Calculated properties

When YNiGe (space group Imm2, #44) is calculated with r²SCAN, the magnetization M is 0.0 Bohr magnetons per atom. When BaO$_{3}$ (space group P$\bar{4}$2$_{1}$m, #113) is calculated with r²SCAN, the magnetization M is 0.0 Bohr magnetons per atom. When Pt$_{9}$Si$_{2}$As$_{6}$ (space group Fm$\bar{3}$m, #225) is calculated with r2SCAN+rVV10, the magnetization M is 0.0 Bohr magnetons per atom. We ran r²SCAN on TiTa$_{3}$O$_{6}$ (space group R$\bar{3}$, #148) and found that its magnetization M is 0.0 Bohr magnetons per atom. We ran HSE on Y$_{2}$HfO$_{5}$ (space group C2/c, #15) and found that its magnetization M is 0.0 Bohr magnetons per atom. When GdTaO4 (space group P2/c) is calculated with r²SCAN, the magnetization M is 0.0 Bohr magnetons per atom. In experiments on GdTaO4 (C2/c), the saturation moment per atom is 1.147 μB (powder, saturating magnetisation at 2 K and 9 T). When KBi$_{2}$ (space group Fd$\bar{3}$m, #227) is calculated with r2SCAN+rVV10, the magnetization M is 0.0 Bohr magnetons per atom. When Ca$_{2}$MgN$_{2}$ (space group Cmc2$_{1}$, #36) is calculated with r²SCAN, the magnetization M is 0.0 Bohr magnetons per atom. When Be11NiSe12 (space group Fdd2) is calculated with HSEsol, the magnetization M is 0.0 Bohr magnetons per atom. We ran r²SCAN on TlAcW$_{2}$O$_{8}$ (space group I$\bar{4}$, #82) and found that its magnetization M is 0.0 Bohr magnetons per atom. We ran r²SCAN on Ti19N20 (space group P-1) and found that its magnetization M is 0.0 Bohr magnetons per atom. We ran r²SCAN on HfTaN3 (space group R-3) and found that its magnetization M is 0.0 Bohr magnetons per atom. We ran r²SCAN on CoIr2Zn (space group P-6m2) and found that its magnetization M is 0.7 Bohr magnetons per atom. We ran r²SCAN on HoPaO$_{4}$ (space group I4$_{1}$/amd, #141) (remark: 4f moments left out) and found that its magnetization M is 0.0 Bohr magnetons per atom. We ran r²SCAN on Sc$_{3}$GaO$_{6}$ (space group R$\bar{3}$, #148) and found that its magnetization M is 0.0 Bohr magnetons per atom. When ZnBeSi$_{2}$N$_{4}$ (space group Pmc2$_{1}$, #26) is calculated with HSE, the magnetization M is 0.0 Bohr magnetons per atom. We ran r²SCAN on LiCr$_{4}$N$_{5}$ (space group R$\bar{3}$m, #166) and found that its magnetization M is 0.0 Bohr magnetons per atom. When (NH$_{4}$)$_{2}$CsAgZn$_{4}$F$_{12}$ (space group Pm, #6) is calculated with r²SCAN, the magnetization M is 0.0 Bohr magnetons per atom. We ran r²SCAN on indium monosulfide (space group Pbca, #61) and found that its magnetization M is 0.0 Bohr magnetons per atom. When Mg7V8O15 (space group Immm) is calculated with r²SCAN, the magnetization M is 0.0 Bohr magnetons per atom. We ran r²SCAN on Mg4TeS3 (space group Pmn21) and found that its magnetization M is 0.0 Bohr magnetons per atom. When SrLa$_{8}$Zr$_{7}$N$_{16}$ (space group P$\bar{1}$, #2) is calculated with r²SCAN, the magnetization M is 0.0 Bohr magnetons per atom. We ran r2SCAN+rVV10 on MgZnGa$_{2}$Al$_{2}$Te$_{2}$Se$_{6}$ (space group Cmm2, #35) and found that its magnetization M is 0.0 Bohr magnetons per atom. When Cu$_{2}$NiReTe$_{4}$ (space group Fmm2, #42) is calculated with r2SCAN+rVV10, the magnetization M is 0.1 Bohr magnetons per atom. We ran r²SCAN on La$_{3}$NiGeS$_{7}$ (space group P1, #1) and found that its magnetization M is 0.0 Bohr magnetons per atom. We ran r²SCAN on Zr$_{5}$Hg$_{4}$C$_{2}$N$_{2}$ (space group P$\bar{3}$m1, #164) and found that its magnetization M is 0.0 Bohr magnetons per atom. We ran r2SCANh on PbCu12Zn6Ge5S24 (space group P1) and found that its magnetization M is 0.0 Bohr magnetons per atom. We ran r²SCAN on ZrZnGa22As24 (space group I-4m2) and found that its magnetization M is 0.0 Bohr magnetons per atom. When cesium aluminum molybdate (space group P$\bar{3}$m1, #164) is calculated with r2SCAN+rVV10, the magnetization M is 0.0 Bohr magnetons per atom. We ran r²SCAN on yttrium orthoaluminate (space group C2/c, #15) and found that its magnetization M is 0.0 Bohr magnetons per atom. We ran r²SCAN on Zn$_{15}$Os(CO$_{3}$)$_{16}$ (space group R$\bar{3}$, #148) and found that its magnetization M is 0.0 Bohr magnetons per atom. We ran r²SCAN on SrMg$_{15}$O$_{16}$ (space group Im$\bar{3}$m, #229) and found that its magnetization M is 0.0 Bohr magnetons per atom.